First-principles data

Calculations on BaSrLaRuO$_{6}$ (R3) with PBEsol (remark: not the ground state) yield a maximum spin magnetic moment on a single atom of 1.671 μB.
With r²SCAN, we obtain for YTiBr$_{6}$ (R3) a maximum spin magnetic moment on a single atom of 0.924 μB.
With HSE06, we obtain for Cd$_{2}$MnS$_{3}$ (P6$_{3}$mc) (+3% biaxial strain in the (11-20) plane) (remark: not the ground state) a maximum spin magnetic moment on a single atom of 4.561 μB, a strain energy per atom of 11.81 meV/atom and a mean in-plane stress σ$_{∥}$ (positive = tensile) of 2.611 GPa.
With r²SCAN, we obtain for La$_{2}$MnO$_{4}$ (I4/mmm) (remark: doubtful: the run may have ended in a false, metastable or unconverged electronic or spin state) a maximum spin magnetic moment on a single atom of 2.654 μB.
With r²SCAN, we obtain for NiRhF$_{6}$ (R$\bar{3}$) (-2.4% biaxial strain in the (0001) plane) a maximum spin magnetic moment on a single atom of 1.808 μB, a strain energy per atom of 2.693 meV/atom and a mean in-plane stress σ$_{∥}$ (positive = tensile) of -1.615 GPa.
Calculations on PbRuTeO$_{6}$ (P312) (at 2.5 GPa) with PBEsol yield a maximum spin magnetic moment on a single atom of 1.167 μB.
Calculations on manganese(II) oxide (MnO) (P6$_{3}$mc) with HSE06 (remark: not the ground state) yield a maximum spin magnetic moment on a single atom of 4.316 μB. As measured, MnO (Fm-3m) has an ordered moment of 4.892 μB (for Mn, bulk).
Calculations on AlB2-type manganese diboride (P6/mmm) (+3.38% shear strain between [0001] and [11-20]) with HISS (remark: doubtful: the result may have an error that comes from the set-up or the analysis) yield a maximum spin magnetic moment on a single atom of 3.863 μB. Measurements on unstrained MnB2 (P6/mmm) find an ordered moment of 2.6 μB (for Mn, 77 K).
Calculations on MnHgCl$_{2}$ (C2/m) with HISS yield a maximum spin magnetic moment on a single atom of 4.650 μB.
Calculations on ordered Cd$_{0.5}$Zn$_{0.5}$CuO$_{2}$ (P$\bar{4}$2m) with MS-B86bl yield a maximum spin magnetic moment on a single atom of 0.641 μB.
With HSE06, we obtain for NbWTiO$_{9}$ (P3m1) (on the lattice of NbWIrO9) a maximum spin magnetic moment on a single atom of 0.605 μB.
With PBEsol, we obtain for MnCr2S4 (P-1) a maximum spin magnetic moment on a single atom of 3.741 μB. In experiments on MnCr2S4 (Fd-3m), the ordered moment is 4.7 μB (powder, for Mn, 4.2 K, neutron diffraction).